With HSEsol, we obtain for L12 TiAl3 (Pm-3m) a calculated band gap of 0.00 eV. As measured, TiAl3 (phase not stated) has a band gap of 0 eV (metallic, no gap). Calculations on SSeZn<sub>2</sub> (I-42d) with HSE06 hybrid DFT yield a calculated band gap of 2.76 eV. Calculations on a nanosheet of At<sub>2</sub>Pb with HISS+SOC yield a calculated band gap of 1.47 eV. With DD-PBE0, we obtain for N<sub>3</sub>TaZn<sub>2</sub> (Cmc2<sub>1</sub>) a calculated band gap of 3.37 eV. As measured, N3TaZn2 (alloy, P63mc) has a band gap of 2.4 eV (film, UV-Vis absorption). With DFT-LDA, we obtain for Br<sub>2</sub>Cl<sub>2</sub>Ti (P2/c) a calculated band gap of 1.89 eV. With HSE06 hybrid DFT, we obtain for AsCrMnP (Pm) (1 + 1 superlattice) (remark: doubtful: it relaxed to a cell whose proportions differ from the given one's by over 8%) a calculated band gap of 0.00 eV. Calculations on AlCuPd<sub>2</sub> (P4/mmm) (1 + 1 superlattice) with HSE06 hybrid DFT yield a calculated band gap of 0.00 eV. Calculations on In<sub>2</sub>NTi<sub>2</sub> (R-3m) with r2SCAN meta-GGA yield a calculated band gap of 0.00 eV.